Within LDA, Cu2TeI6 in R-3 is found to have a lowest q = 0 optical phonon frequency ν_opt (minus sign if imaginary) of 30.32 1/cm.
V5WC3 in P3m1 was studied in HSE06, where its cell volume per atom equals 10.8 A^3/atom.
Na2SrPbCl6 in R3 was studied in PET-OMat-S (machine-learned potential), where its C44 equals 10.65 GPa, its ν (Hill average) equals 0.316, its longitudinal acoustic velocity (polycrystalline average) equals 3.291 km/s, its transverse wave speed cT in a polycrystalline solid equals 1.707 km/s and its ΘD (elastic) equals 183.6 K.
ZnGdPtGe2 in I-4m2 (constrained to the MgGdPtGe2 lattice) was studied in AM05+U, where its magnetic moment per atom equals 1.41 μ_B/atom.
Within WC, cubic Rb2SiF6 is found to have a cell volume per atom of 15.5 A^3/atom.
Cs2LiInCl6 in P-3m1 (+1.5% strain along [1-100], no Poisson relaxation) was studied in PBEsol, where its lowest q = 0 optical phonon frequency ν_opt (minus sign if imaginary) equals 31.85 1/cm.
Sc3In2Al2N7 in R-3m was studied in PBEsol (remark: doubtful), where its static relative permittivity equals 37.0.
Experimentally, GdTaO4 (P2/c) has a volume of 12.61 Å³/atom (diffraction). Within PET-OMat-S (machine-learned potential), GdTaO4 in P2/c is found to have a cell volume per atom of 13.0 A^3/atom.
YLu5Al2O2 in I4/mmm was studied in MACE-MPA-0 (machine-learned potential), where its cell volume per atom equals 20.5 A^3/atom.
Within GLLB-SC, ordered CaS0.5Te0.5 in R3m is found to have a computed band gap Eg of 4.68 eV.
LiSr2CuO4 in P4/mmm (constrained to the LiSr2AgO4 lattice) was studied in HSE06, where its computed band gap Eg equals 1.58 eV.
Within MACE-MPA-0 (machine-learned potential), CuSbS in Pmn21 is found to have a VRH shear modulus G of 21.20 GPa, a Hill-averaged Young's modulus of 57.66 GPa, a ν (Hill average) of 0.360, a longitudinal acoustic velocity (polycrystalline average) of 3.990 km/s, a transverse wave speed cT in a polycrystalline solid of 1.865 km/s and a ΘD (elastic) of 231.3 K.
Mn6N in P-31m was studied in TM, where its formation energy per atom equals -0.05 eV per atom.
Zr4CuPd3Al4 in P2/m was studied in SevenNet-l3i5 (machine-learned potential), where its formation energy per atom equals -0.67 eV per atom.
InAlO3 in R-3 was studied in HSE06+BSE, where its n_BSE(589 nm) equals 2.073.
ScBiO2I2 in P4mm (constrained to the YBiO2I2 lattice) was studied in DD-r2SCANH, where its computed band gap Eg equals 3.04 eV.